Computed values

Li2InGaSn2 (space group P-4m2) by r2SCAN meta-GGA => atomic volume 23.5 Å³ per atom
NaLaS2 (space group I41/amd) by r2SCAN meta-GGA => atomic volume 25.6 Å³ per atom
TiCl<sub>3</sub> (space group R-3c) by r2SCAN+rVV10 => atomic volume 21.9 Å³ per atom [lab value: TiCl3 (R-3): volume = 24.04 Å³/atom (diffraction)]
MnInI3 (space group P-6c2) by r2SCAN+U+rVV10 => atomic volume 37.3 Å³ per atom